Experimentally, Ir2EuSi2 (I4/mmm) has a = 4.084, c = 10.111 Å (300 K, synchrotron powder diffraction). Ir2EuSi2 (#139) was studied in rVV10, where its a equals 4.152 Å and its cell parameter along the c axis equals 10.209 Å.
Experimentally, AlTiCo2 (Fm-3m) has a = 5.85 Å (L2_1). Heusler AlTiCo2 (#225) was studied in r²SCAN, where its a equals 5.830 Å.
In experiments on CaF2 (Fm-3m), the formation enthalpy is -291.5 kcal/mol, or -4.214 eV/atom (298 K). Within vdW-DF-cx, CaF2 (Fm-3m) is found to have a heat of formation of -4.0 eV atom⁻¹.
Within optB86b-vdW, fangite (Tl3AsS4) is found to have a heat of formation of -0.3 eV atom⁻¹.
As measured, GaCl3 (C2/m) has a formation enthalpy of -525 kJ/mol, or -1.36 eV/atom (298 K, thermochemical tables). Within r2SCAN0, GaCl3 (#12) is found to have a heat of formation of -1.4 eV atom⁻¹.
Within GGA-PBE, spinel V2CuS4 is found to have a m_spin(Cu) of 0.00 Bohr magnetons and a m_spin(V) of 1.14 Bohr magnetons.
K3GdF6 (P21/c) was studied in optB88-vdW, where its computed electronic band gap equals 4.5 eV.
Measurements on SnPdHf (F-43m) find a volume of 20.83 Å³/atom (diffraction). half-Heusler SnPdHf was studied in GGA-PBEsol, where its atomic volume equals 21 Å^3/atom.
Within r2SCAN+D3, cubic V4GaSe8 is found to have a heat of formation of -0.9 eV atom⁻¹.
Within revPBE+D3, Pb2RbCl5 (#14) is found to have an atomic volume of 28 Å^3/atom.
Ba6Al4(B6O13)(B6O14)(BO3)2 (P-1) (on the r2SCAN structure) was studied in CAM-B3LYP, where its computed electronic band gap equals 9.4 eV.
In the lab, InPS4 (I-4) shows a volume of 23.87 Å³/atom (diffraction). InPS4 (#82) was studied in HSE, where its atomic volume equals 25 Å^3/atom.
L12 Pt3Cr was studied in GGA-PBE, where its heat of formation equals -0.3 eV atom⁻¹.
In experiments on Al2O3 (R-3c), the band gap is 9.1 eV (corundum, 300 K, normal-incidence specular reflectance). corundum (Al2O3) (structure from r2SCAN relaxation) was studied in LC-ωPBE, where its computed electronic band gap equals 13.9 eV.
Experimentally, Be3Al2Si6O18 (P6/mcc) has a formation enthalpy of -9007 kJ/mol (beryl, 298 K). Within rVV10, Be3Al2Si6O18 (P6/mcc) is found to have a heat of formation of -2.9 eV atom⁻¹.
As measured, MnBaF4 (Cmc21) has a = 4.237, b = 15.17, c = 6.021 Å (296 K, diffraction, on the paper's own axes). Within r2SCAN+D3, MnBaF4 (#36) is found to have an a of 4.245 Å, a lattice constant b of 14.967 Å and a cell parameter along the c axis of 5.918 Å.
Measurements on ScAg (Pm-3m) find a = 3.412 Å (experimental lattice constant quoted from earlier work). Within optB86b-vdW, B2 ScAg (Pm-3m) is found to have an a of 3.400 Å.
Al2CuO4 (#227) was studied in r2SCAN+D3 (remark: in its own antiferromagnetic order), where its total magnetic moment per atom equals 0.0 μB/atom.
Within GGA-PBEsol, WB4 (#194) is found to have an atomic volume of 8 Å^3/atom.
Experimentally, EuKSiS4 (P21) has a volume of 24.64 Å³/atom (170 K, diffraction). EuKSiS4 (#4) was studied in vdW-DF-cx, where its atomic volume equals 25 Å^3/atom.
In experiments on CrN (Fm-3m), the C11 is 540 GPa (film, X-ray diffraction strain analysis of a polycrystalline coating). Within BLYP, rock-salt CrN (Fm-3m) (remark: in the listed cell's axes, as a mean over any domains of the calculated Pmmn structure) is found to have an elastic constant C11 of 472 GPa, an elastic constant C12 of 108 GPa, an elastic constant C13 of 108 GPa, an elastic constant C33 of 472 GPa, an elastic constant C44 of 125 GPa and an elastic constant C66 of 125 GPa.
As measured, CdLi2GeS4 (Pmn21) has a volume of 21.10 Å³/atom (296 K, diffraction). CdLi2GeS4 (#31) was studied in AM05, where its atomic volume equals 21 Å^3/atom.
As measured, Ru2Ge3 (P-4c2) has a volume of 14.76 Å³/atom (diffraction). high-temperature Ru2Ge3 was studied in PBE+D3, where its atomic volume equals 15 Å^3/atom.
zircon-type ScPO4 (#141) was studied in vdW-DF2, where its computed direct band gap equals 4.48 eV.